Computed values

| formula | space group | method | volume [Å³/atom] | expt. |
|---|---|---|---|---|
| RbNdO2 | R-3m, No. 166 | r²SCAN | 18.9 | volume = 18.70 Å³/atom (diffraction) |
| Zr3BiTe | P21/m | r2SCAN+rVV10 | 24.6 | - |